Nb₂S₃Se (No. 156) | revTPSS (remark: doubtful: it includes the strain energy of another functional's geometry) | enthalpy of formation -1.03 eV/atom
CoNi3Ge8 (P4/mmm) | GGA-PBE (remark: doubtful: it includes the strain energy of another functional's geometry) | enthalpy of formation -0.14 eV/atom
ZrTiO₄ (No. 164) | LDA (remark: doubtful: it includes the strain energy of another functional's geometry) | enthalpy of formation -3.32 eV/atom [experiment: ZrTiO4 (orthorhombic alpha-PbO2 type, disordered, Pbcn): formation enthalpy = -2015 kJ/mol, or -3.481 eV/atom (powder, 298 K, oxide-melt solution calorimetry with tabulated oxide enthalpies)]
KTe₂Se₆ (No. 166) | PET-MAD-S 1.6 (machine-learned potential) | enthalpy of formation -0.06 eV/atom
RbAgGeF₆ (No. 156) | WC (remark: doubtful: it includes the strain energy of another functional's geometry) | enthalpy of formation -2.24 eV/atom
Zn₂LaTaN₄ (No. 119) | GGA-PBEsol | enthalpy of formation -0.58 eV/atom
SbTe (No. 225) | GGA-PBEsol | enthalpy of formation 0.00 eV/atom
MoSn₂S₂Se₄ (No. 164) | LDA (remark: doubtful: it includes the strain energy of another functional's geometry) | enthalpy of formation -0.36 eV/atom
ScAgZr₂O₆ (No. 121) | GGA-PBE (remark: doubtful: it includes the strain energy of another functional's geometry) | enthalpy of formation -2.80 eV/atom
HfMo₂N₃ (No. 187) | GGA-PBE (remark: doubtful: it includes the strain energy of another functional's geometry) | enthalpy of formation -0.74 eV/atom
LaScO3 (I4/mcm) | GGA-PBE | enthalpy of formation -3.49 eV/atom
Sr2Zr2Ir4Ga (C2/m) | PET-MAD-S 1.6 (machine-learned potential) (remark: doubtful: it relaxed to a cell whose proportions differ from the given one's by over 8%) | enthalpy of formation -0.57 eV/atom